r²SCAN+rVV10 gives P2Te3 (space group P21) (no spin) a volume of 31 Å³/atom.
r2SCAN gives NaMn2SbSe (space group I41md) a volume of 25 Å³/atom.
HSE06 predicts that LiB3O5 (space group P1, no. 1) has a volume of 8 Å³/atom. In the lab, LiB3O5 (Pna21) shows a volume of 9.11 Å³/atom (198 K, diffraction).
r²SCAN+rVV10 gives RbLaHf2O6 (space group Pmc21, no. 26) a volume of 14 Å³/atom.
r2SCAN predicts that Gd2OsB6 (space group Pbam) has a volume of 11 Å³/atom.
PBE predicts that Ta3Fe2Si3 (space group Cmcm, no. 63) has a volume of 14 Å³/atom.
r²SCAN+U gives LiNiFeF5 (space group C2/c, no. 15) a volume of 13 Å³/atom.
r²SCAN+rVV10 gives Tl2Pt3S4 (space group Fmmm, no. 69) a volume of 22 Å³/atom.
r²SCAN+U predicts that Mn2FeOF5 (space group P-421m, no. 113) has a volume of 12 Å³/atom.
r2SCAN predicts that RaMgAcTaO6 (space group R-3m) has a volume of 14 Å³/atom.
PBEsol predicts that LaHgGa (space group P63/mmc) has a volume of 24 Å³/atom.
r²SCAN+rVV10 predicts that Cs5S2Cl (space group Pna21) has a volume of 40 Å³/atom.
r2SCAN gives Sr3CrRuO7 (space group I4mm) a volume of 13 Å³/atom.
r2SCAN gives Ir2B (space group P63/mmc, no. 194) a volume of 12 Å³/atom.
r2SCAN gives K3Te7 (space group Cmmm, no. 65) a volume of 40 Å³/atom.
HSE06+D3 gives LiCuO2 (space group C2/m, no. 12) a volume of 9 Å³/atom.
r²SCAN+U+rVV10 gives CsCo2Cl5 (space group P31m, no. 157) a volume of 27 Å³/atom.
PBE gives Li5Ti4Ni5Al6 (space group I-4m2, no. 119) a volume of 13 Å³/atom.
r2SCAN predicts that BaMg2CdPb2 (space group Amm2) has a volume of 31 Å³/atom.
r2SCAN gives Ca3Os2Ga2Si4 (space group Immm, no. 71) a volume of 19 Å³/atom.
r²SCAN+rVV10 gives Co2OCl2 (space group P-3m1, no. 164) a volume of 15 Å³/atom.
r²SCAN+rVV10 gives Gd2FeI2 (space group R-3m, no. 166) a volume of 31 Å³/atom.
PBE predicts that Sr3Fe2O5Cl2 (space group I4/mmm, no. 139) has a volume of 16 Å³/atom. In experiments on it, the volume is 15.31 Å³/atom (diffraction).
r2SCAN gives Hf5Zr4C (space group P63/mmc, no. 194) (no spin) a volume of 21 Å³/atom.